DFT results

gadolinium thallium sulfide (GdTl9S6) (I4/m) | PBE+U | total magnetic moment per atom 0.44 μB/atom
intermetallic VPt3 (Pm-3m), under biaxial strain of -1% in the (111) plane | DFT (PBE) | total magnetic moment per atom 0.31 μB/atom [experiment: unstrained VPt3 (Pm-3m): saturation moment per atom 0.025 μB (4.2 K, high-field magnetization to 150 kOe)]
intermetallic TaCoTi (P3m1), keeping the TaCoMo lattice | DFT (PBE) | total magnetic moment per atom 0.23 μB/atom
κ-AlFe3C | DFT (PBEsol) (remark: doubtful) | total magnetic moment per atom 0.31 μB/atom
yttrium cobalt silicide (YCo4Si) (P-6m2) | PBE+D2 | total magnetic moment per atom 0.66 μB/atom [experiment: YCo4Si (alloy, P6/mmm): saturation moment per atom 0.4491 μB (5 K, SQUID saturation magnetisation)]
cobalt tantalum carbide (CoTaC2) (Pnma) | DFT (PBE) | total magnetic moment per atom 0.00 μB/atom
B2 CoFe (Pm-3m) | DFT (PBEsol) | total magnetic moment per atom 2.24 μB/atom [experiment: saturation moment per atom 2.4 μB (nearly complete atomic order)]
CoBaSO (Cmcm) | DFT (PBE) | total magnetic moment per atom 0.75 μB/atom
TaCo2 (Fd-3m) | WC (remark: doubtful: the smearing may have much effect on the result) | total magnetic moment per atom 0.00 μB/atom
hexagonal MnInO3 (P63cm) | PBE+U | total magnetic moment per atom 0.00 μB/atom
titanium molybdenum rhenium sulfide (TiMo2ReS8) (P3m1), under biaxial strain of +3% in the (0001) plane | RPBE | total magnetic moment per atom 0.01 μB/atom
lead gadolinium vanadium oxide (PbGdV2O5) (P4/mmm) | DFT (PBEsol) (remark: doubtful) | total magnetic moment per atom 0.50 μB/atom
cadmium manganese selenide (CdMnSe2) (Cm), under biaxial strain of +1.6% in the (010) plane | DFT (PBEsol) | total magnetic moment per atom 0.00 μB/atom
double perovskite WNiSr2O6 (I4/m) | DFT-LDA | total magnetic moment per atom 0.20 μB/atom
CoNiF4 (Cmmm), +3.6% biaxial strain in the (001) plane, other dimensions held | LDA (VWN)+U | total magnetic moment per atom 0.17 μB/atom
Ag3CuCo2Sn2 (Amm2), +3% uniaxial strain along [100], other dimensions held | DFT (PBEsol) | total magnetic moment per atom 0.32 μB/atom
α-MoCl3 (C2/m), -3.6% biaxial strain in the (001) plane | r²SCAN+rVV10 | total magnetic moment per atom 0.00 μB/atom
AgFeOTe (R3m) | SCAN (remark: not the ground state) | total magnetic moment per atom 1.03 μB/atom
copper chloride (CuCl2), 2D sheet, +3% in-plane uniaxial strain perpendicular to the shortest lattice vector | r2SCAN meta-GGA (remark: doubtful) | total magnetic moment per atom 0.33 μB/atom
MnCoNi2 (Pmmm), -2.4% uniaxial strain along [100] | WC | total magnetic moment per atom 0.00 μB/atom
intermetallic AuMn (Pm-3m), keeping the AuZn lattice | DFT (PBEsol) | total magnetic moment per atom 1.98 μB/atom
intermetallic CoCu3AgCd3 (P4mm) | WC (remark: not the ground state) | total magnetic moment per atom 0.17 μB/atom
lanthanum manganese cobalt silicide (La2MnCoSi2) (P-4m2), under biaxial strain of -1% in the (001) plane | PW91 | total magnetic moment per atom 0.19 μB/atom
Fe4STe3 (I4mm), at 12 GPa | DFT-LDA | total magnetic moment per atom 0.86 μB/atom